Calculated properties

With DFT-HSE06, we obtain for Co7Na4O14 (P-6, No. 174) a calculated E_gap of 2.37 eV.
With DFT-HSE06, we obtain for TlBiP2Se6 (P21/c) a calculated E_gap of 1.82 eV. Measurements on it find a band gap of 1.23 eV (powder, 295 K, diffuse reflectance).